DFT results

Crystal  Space group  System  Theory  Result  observed
K2Na2Mg3ZnP4  Fmm2  -  r²SCAN  density 2.357 g/cm³; mean distance to the nearest neighbour 2.760 Å; lattice constant a 8.603 Å; lattice constant b 8.621 Å; lattice constant c 14.68 Å; mean distance from Mg to its 4 nearest neighbours 2.594 Å  -
half-Heusler titanium cobalt antimonide  #216  biaxially strained by +0.75% in the (001) plane  GGA-PBEsol  density 7.633 g/cm³; mean distance to the nearest neighbour 2.528 Å; shortest distance from Ti to its first shell of neighbours 2.528 Å; longest distance from Ti to its first shell of neighbours 2.528 Å; strain normal to the (001) plane -0.474 %  -
cesium iodate  #160  -  HSE  density 4.845 g/cm³; lattice constant a 6.669 Å; lattice constant c 8.216 Å; mean distance from the Cs site to its 12 nearest neighbours 3.381 Å  a = 6.605 Å; CsIO3 (monoclinic): density = 4.85 g/cm³
NiSi  Fm-3m  -  r²SCAN  density 5.533 g/cm³; mean distance to the nearest neighbour 2.353 Å; lattice constant a 4.705 Å; shortest distance from Ni to another atom 2.353 Å  NiSi (Pnma): density = 5.927 g/cm³ (X-ray)